## YNi2Ga (P63/mmc, #194)
TPSS results
calculated bandgap: 0.00 eV

## Mg3Mn3Se2Te4 (P3m1, #156)
TASK results
calculated bandgap: 1.68 eV

## Ca3SnF2 (Cmcm, #63), pressure: 1.5 GPa
N12-SX results
calculated bandgap: 1.40 eV

## ordered HfSi0.5Ge0.5O4 (I-4m2, #119)
ωB97X results
calculated bandgap: 12.22 eV

## Ti5Pd (P4/mmm, #123)
vdW-DF3-opt2 results
calculated bandgap: 0.00 eV

## Mg4Sn3S7 (Imm2, #44), pressure: 0.5 GPa
TM results
calculated bandgap: 0.21 eV

## Cu4BeZnGe2Se6Te2 (Pm, #6), -0.8% biaxial strain parallel to (001)
HSE06 results
calculated bandgap: 0.51 eV

## Pd4Ag3Al (I4/mmm, #139)
r2SCAN+SOC results
calculated bandgap: 0.00 eV

## Mg3PbH2 (Cmcm, #63)
HSE06 results
calculated bandgap: 0.00 eV

## Pb3MgS4 (P4/mmm), +2% biaxial strain in the (001) plane
optB86b-vdW results
calculated bandgap: 0.46 eV

## chalcopyrite AgGaSe2 (I-42d)
HSE06@PBE results
calculated bandgap: 1.31 eV
experimental value: band gap 1.83 eV (direct)

## CaPb2Te3 (I4/mmm)
r2SCAN results
calculated bandgap: 1.46 eV

## Al2Te2S3 (C2/m, #12), same cell size and shape as Ga2Te2S3
r2SCANh results
calculated bandgap: 1.38 eV

## TiVMn2S8 (P1, #1)
HSE06 results
remark: doubtful: the gap is so narrow that the bands may be crossed or inverted
calculated bandgap: 0.11 eV

## Sb2Se2Te (R3m, #160), +2.4% shear deformation between [11-20] and [0001]
EV93 results
calculated bandgap: 0.56 eV

## Ga4AlB3As8 (Pmm2, #25)
r2SCAN0 results
calculated bandgap: 1.85 eV

## LiHf2Cl6 (P-31m, #162), pressure: 1 GPa
HSE06 results
calculated bandgap: 0.00 eV

## Ni2AgCu5 (C2/m, #12), +2% biaxial strain parallel to (010)
HSE06 results
calculated bandgap: 0.00 eV

## Cu2Se (P-3m1)
LDA results
calculated bandgap: 0.00 eV
experimental value: Cu2Se (cubic, Fm-3m): band gap 1.4 eV (indirect)

## Sr2PbO4 (I4/mmm)
r2SCAN results
calculated bandgap: 1.83 eV
experimental value: Sr2PbO4 (Pbam): optical gap 1.75 eV (roughly, at room temperature, by diffuse reflectance, on a powder)

## RuCuC5N6O (I4mm, #107)
DD-RSH-CAM results
calculated bandgap: 5.74 eV

## ordered ZnTe0.75S0.25 (Amm2, #38)
LDA+U results
calculated bandgap: 0.51 eV

## ordered Si0.5Sn0.5 (I-4, #82)
GLLB-SC results
calculated bandgap: 0.90 eV

## Cu3Te6BrCl2 (P1, #1)
MN12-SX results
calculated bandgap: 0.00 eV